DFT results

Lu3CuO6 (P-1, #2), +1% axial strain in the [100] direction | HSE06 hybrid DFT | theoretical band-gap energy: 2.03 eV
BaPtAs (P-6m2) | DFT (PBEsol) | theoretical band-gap energy: 0.00 eV
HfTeSe2S2 (P-1, #2) | rVV10 | theoretical band-gap energy: 0.67 eV
LaI3 (Cmcm, #63) | rVV10 | theoretical band-gap energy: 1.72 eV [expt.: band gap = 3.3 eV]
CdHg2Zn2Se5 (R3m) | HSE06 hybrid DFT | theoretical band-gap energy: 0.76 eV
ordered ZrS0.75Se0.5Te0.75 (P3m1, #156), at the lattice parameters of Mo4S3Se2Te3 | HISS | theoretical band-gap energy: 0.00 eV
Hf2GeS4Se2 (Cm), -1.5% uniaxial strain along [010], other dimensions held | HSE06+D3(BJ) | theoretical band-gap energy: 0.77 eV
Ba3As2O8 (R-3m, #166) | DD-r2SCANH+SOC | theoretical band-gap energy: 7.99 eV
CdSnSe2 (P4/mmm) | PBEsol+D3(BJ) | theoretical band-gap energy: 0.00 eV
NaCd2AlS4 (I-42m, #121) | DD-RSH-CAM | theoretical band-gap energy: 3.79 eV
CsRbHCl (R3m) | evGW0@r2SCAN | theoretical band-gap energy: 6.15 eV
ordered Sn0.25Ge0.75S0.75Te0.25 (Pm, #6) | rVV10 | theoretical band-gap energy: 0.61 eV